[LDA] Sr2N (R-3m, no. 166): N(E) within ~0.2 eV of EF = 0.326 states/eV per atom, average vF = 4.606 10⁵ m/s
[GGA-PBEsol] ordered Mn2RuSi0.75Ge0.25 (P-43m, no. 215) (remark: doubtful): N(E) within ~0.4 eV of EF = 0.483 states/eV per atom, largest atomic spin magnetic moment = 2.529 Bohr magnetons, Mn2RuSi–Mn2RuGe mixing energy (F-43m endmembers as reference) = 1.643 meV per atom
[LDA] CsNC (Amm2, no. 38), (010)-oriented surface, 17.2 Å film (remark: doubtful: it includes the strain energy of another functional's geometry): surface energy σ = 0.19 J/m^2
[r²SCAN] Al2Cu (P-3m1, no. 164), Au_Cu, under +2% of biaxial strain in the (0001) plane ({111} on the underlying cubic axes), 1 in 9 (remark: doubtful: it includes the strain energy of another functional's geometry): energy of substitution = -0.54 eV
[GGA-PBE] AgAl (P-6m2, no. 187): N(E) within ~0.2 eV of EF = 0.242 states/eV per atom, average vF = 9.943 10⁵ m/s
[GGA-PBEsol] ZrMoN2 (P-6, no. 174) (remark: doubtful): N(E) within ~0.4 eV of EF = 0.224 states/eV per atom
[GGA-PBEsol] SbTe2I (Pmma, no. 51), (001)-oriented surface, 11.3 Å film: surface energy σ = 0.17 J/m^2
[GGA-PBE] Fe2CoNi (Pmmm), Pt substituting for Co, 12.5% Pt: a-axis lattice constant = 2.542 Å, unit cell dimension b = 3.538 Å, cell length c = 5.116 Å, mean dopant-site bond length (CN = 12) = 2.583 Å, ΔV_atom/V_atom = 1.575 %
[GGA-PBEsol] Co2AlSi2 (P-3m1, no. 164), (0001)-oriented surface, 18.5 Å film: N(E) within ~0.2 eV of EF = 0.283 states/eV per atom
[GGA-PBE] RuNi (R-3m, no. 166), (10-10)-oriented surface, 5.3 Å film: surface energy σ = 2.52 J/m^2
[PBE+D3(BJ)] ordered SnS1.5Se0.5 (P3m1, no. 156), Sb_Se, 1 in 4: a-axis lattice constant = 3.698 Å, cell length c = 11.96 Å, mean dopant-site bond length (CN = 3) = 2.945 Å, ΔV_atom/V_atom = 0.741 %
[GGA-PBE] Li2Si2O5 (Ccc2, no. 37), N_O (2-fold site), 1 in 20: M_tot per cell = 1 Bohr magnetons, largest atomic spin magnetic moment = 0.803 Bohr magnetons
[LDA] Li2AgSn (Fm-3m, no. 225): a-axis lattice constant = 6.312 Å; vs experiment: a = 6.565 Å (diffraction)
[GGA-PBE] Pb3Sn2S2Se3 (R-3m, no. 166), (11-20)-oriented surface, 6.4 Å film: surface energy σ = 0.45 J/m^2
[MACE-MPA-0 (machine-learned potential)] HgZnO2 (P3m1), N substituting for O (4-fold site), 1 in 18: energy of substitution = 3.64 eV
[GGA-PBEsol] ordered In0.75Ga0.25N (R3m, no. 160), (11-20)-oriented surface, 6.9 Å film: IP = 5.37 eV